First-principles data

Cu2CdGeS2Te2 in C2
functional: PBEsol
V/N: 23.3 Å³ per atom

Hf2SnBiSb2 in Cm
functional: MACE-MPA-0 (machine-learned potential)
V/N: 24.4 Å³ per atom

InGa4Sb5 in R3m, +1.2% biaxial strain in the (0001) plane
functional: HSE06
V/N: 30.7 Å³ per atom

ordered Hf0.5Zr1.5Pd in P4mm
functional: vdW-DF-cx
V/N: 19.3 Å³ per atom

SrCaF4 in Cmmm
functional: LDA
V/N: 16.7 Å³ per atom

NbPt in P2/m
functional: AM05
V/N: 15.9 Å³ per atom

NiCr in Pmma
functional: HSE06
V/N: 10.6 Å³ per atom

Sr2ZnSe2F2 in P-4m2
functional: LDA
V/N: 19.3 Å³ per atom

LuMoO4I in C2/m
functional: r²SCAN
V/N: 18.8 Å³ per atom

TeCl3 in Cm, at 6 GPa
functional: LDA
V/N: 22.4 Å³ per atom

B20 CoSi in P213, +1.5% uniaxial strain along [111]
functional: vdW-DF2
V/N: 11.6 Å³ per atom

In2O3 in P63/mmc
functional: PET-MAD-S 1.6 (machine-learned potential)
V/N: 13.4 Å³ per atom
measured: In2O3 (R-3c): volume = 12.61 Å³/atom (diffraction)

Sr3ZrAl2O9 in P-3m1
functional: PBEsol
V/N: 11.9 Å³ per atom

ordered Rb0.5Li0.5Br in Immm, at 4.5 GPa
functional: r2SCAN+D3(BJ)-ATM
V/N: 26.1 Å³ per atom
measured: Rb0.5Li0.5Br (Cmcm) at ambient pressure: volume = 31.56 Å³/atom (diffraction)

YCo2Ni2Sn in Cmmm
functional: PBEsol
V/N: 14.7 Å³ per atom

InAlGa2As4 in I-4
functional: r2SCAN+D4+SOC
V/N: 23.8 Å³ per atom

PtTe in Cmcm
functional: BEEF-vdW
V/N: 23.3 Å³ per atom
measured: PtTe (P63/mmc): volume = 19.93 Å³/atom (diffraction)

MgSnSSe in C2/m
functional: GAM
V/N: 24.9 Å³ per atom

SbSe5 in P2/m
functional: LDA
V/N: 23.4 Å³ per atom

KNaAu2S2 in Amm2
functional: PBEsol
V/N: 25.0 Å³ per atom

In2CoNiSb2 in R3m, +1% biaxial strain in the (10-10) plane
functional: N12
V/N: 19.3 Å³ per atom

GaCl2Br in C2/m, at 1.5 GPa
functional: r2SCAN+D3(BJ)
V/N: 27.2 Å³ per atom

Ge4Si3C in P3m1
functional: PBEsol
V/N: 18.9 Å³ per atom

Hg3CdSe2Te2 in R3m
functional: r2SCAN+SOC
V/N: 32.1 Å³ per atom